Simulation summary

crystal  space group  functional  remark  result  experiment
Zn5SeS4  I-4m2  HSE06+D3  -  calculated minimum direct band gap 3.14 eV; calculated electronic band gap E_g with SOC included 3.06 eV; ρ_calc 4.48 g cm⁻³; decomposition energy ΔE_d (compound minus competing phases) 5 meV/atom  -
CuCd2GaTe4  I-4  DFT-HSE06  -  calculated minimum direct band gap 1.26 eV  -
Sr3La(CN2)2F5  P1  r²SCAN+rVV10  -  calculated minimum direct band gap 4.16 eV  -
MgHfN2  I4_1/amd  r²SCANh  -  calculated minimum direct band gap 1.81 eV; ρ_calc 8.62 g cm⁻³; decomposition energy ΔE_d (compound minus competing phases) -169 meV/atom  -
CoGeTe  Pbca  DFT-HSE06  -  calculated minimum direct band gap 0.87 eV  band gap = 0.6 eV (orthorhombic, approximate)
TlBO2  P4_1  DFT-HSE06  -  calculated minimum direct band gap 3.79 eV  -
Sr2Sc2(B2O5)(BO3)2  P-1  DFT-HSE06  -  calculated minimum direct band gap 6.56 eV  -
Na2NbI6  R-3  DFT-HSE06  -  calculated minimum direct band gap 1.14 eV  -
hexagonal Na3Sb  P6_3/mmc  r²SCANh  -  calculated minimum direct band gap 1.34 eV; calculated electronic band gap E_g with SOC included 1.16 eV; ρ_calc 2.72 g cm⁻³; decomposition energy ΔE_d (compound minus competing phases) -100 meV/atom  band gap = 1.1 eV (α), band gap = 1.1 eV (hexagonal, n-type photocathode), density = 2.67 g/cm³ (hexagonal, calculated density)
wurtzite InP  -  DFT-HSE06  -  calculated minimum direct band gap 1.48 eV  InP (P63mc): band gap = 1.42 eV (nanostructure, 300 K, photoluminescence)
chalcopyrite ZnSnSb2  -  DFT-HSE06  -  calculated minimum direct band gap 0.49 eV; calculated electronic band gap E_g with SOC included 0.25 eV; ρ_calc 5.61 g cm⁻³; decomposition energy ΔE_d (compound minus competing phases) -35 meV/atom  band gap = 0.4 eV (chalcopyrite, 298 K), band gap = 0.4 eV, density = 5.752 g/cm³ (chalcopyrite, X-ray)
K2CuP4O12  Cc  DFT-r2SCAN  -  calculated minimum direct band gap 1.78 eV  -
Rb2Te3  Pnma  DFT-HSE06  -  calculated minimum direct band gap 1.63 eV  -
Mg4CdSe5  Cmc2_1  DFT-HSE06  -  calculated minimum direct band gap 3.20 eV; calculated electronic band gap E_g with SOC included 3.07 eV  -
Ba2ZnN2  I4/mmm  r²SCANh  -  calculated minimum direct band gap 1.33 eV; calculated electronic band gap E_g with SOC included 1.23 eV; ρ_calc 5.45 g cm⁻³; decomposition energy ΔE_d (compound minus competing phases) -49 meV/atom  -
Er2WO6  P2/c  DFT-HSE06  4f levels left out  calculated minimum direct band gap 4.84 eV  -
BiCuP2S6  R-3  r²SCAN+rVV10  -  calculated minimum direct band gap 2.49 eV  -
CaNb2O6  P2_1/c  DFT-HSE06  -  calculated minimum direct band gap 4.76 eV  -
Nd3S2I5  Pnma  DFT-HSE06  4f levels left out  calculated minimum direct band gap 2.70 eV; calculated electronic band gap E_g with SOC included 2.48 eV  -
HgGeS  P2_1/m  DFT-HSE06  -  calculated minimum direct band gap 0.26 eV; calculated electronic band gap E_g with SOC included 0.00 eV  -
Ag2MgGeS4  I-4  DFT-HSE06  -  calculated minimum direct band gap 2.43 eV; calculated electronic band gap E_g with SOC included 2.42 eV  -
M-type LuTaO4  C2/c  DFT-HSE06  -  calculated minimum direct band gap 5.90 eV; calculated electronic band gap E_g with SOC included 5.74 eV  -
CrVMoO7  P-1  r²SCAN+U  -  calculated minimum direct band gap 2.53 eV  -
Cu2ZnSnTe3Se  Cm  DFT-HSE06  -  calculated minimum direct band gap 0.57 eV; calculated electronic band gap E_g with SOC included 0.38 eV; ρ_calc 5.83 g cm⁻³; decomposition energy ΔE_d (compound minus competing phases) 22 meV/atom  -
SrPbO2  P21/m  DFT-HSE06  -  calculated minimum direct band gap 3.43 eV  -
Ba2NbF8  Pnma  DFT-HSE06  -  calculated minimum direct band gap 3.49 eV; calculated electronic band gap E_g with SOC included 3.42 eV  -
Co3Cr4(PO4)6  P-1  r²SCAN+U  -  calculated minimum direct band gap 2.77 eV  -
Sr5Au2O8  I4/mmm  r²SCANh  -  calculated minimum direct band gap 2.65 eV; calculated electronic band gap E_g with SOC included 2.62 eV; ρ_calc 7.11 g cm⁻³; decomposition energy ΔE_d (compound minus competing phases) -34 meV/atom  -
CuNb3O8  P2_1/c  DFT-HSE06  -  calculated minimum direct band gap 1.84 eV; calculated electronic band gap E_g with SOC included 1.73 eV  smallest direct gap = 1.45 eV (powder, optical absorption edge), band gap = 1.3 eV (300 K)
In4SeS5  Pmmn  DFT-HSE06  -  calculated minimum direct band gap 1.25 eV; calculated electronic band gap E_g with SOC included 1.25 eV  -
suolunite (Ca2Si2O5(OH)2·H2O)  -  DFT-HSE06  -  calculated minimum direct band gap 7.07 eV  -
YZnAsO  P4/nmm  DFT-HSE06  -  calculated minimum direct band gap 1.81 eV; ρ_calc 5.89 g cm⁻³; decomposition energy ΔE_d (compound minus competing phases) -15 meV/atom  band gap = 1.9 eV (optical)